Computed values

1. CO2 (Cmce), at 2 GPa: LDA (remark: without LO-TO splitting) highest-frequency Γ mode without LO–TO splitting 2399 cm⁻¹ [measured: CO2 (alpha-CO2 (cubic), Pa-3): highest zone-centre phonon 2344 cm⁻¹ (film, 65 K, infrared transmission spectroscopy)]
2. ordered AlP₀.₆₂₅As₀.₃₇₅ (Pm): PBEsol (remark: without LO-TO splitting) highest-frequency Γ mode without LO–TO splitting 448 cm⁻¹
3. C₁₂F₈AuN₅O₃ (C2): rVV10 (remark: without LO-TO splitting) highest-frequency Γ mode without LO–TO splitting 2228 cm⁻¹
4. W₂CoAg (Pmm2): SevenNet-l3i5 (machine-learned potential) (remark: without LO-TO splitting) highest-frequency Γ mode without LO–TO splitting 232 cm⁻¹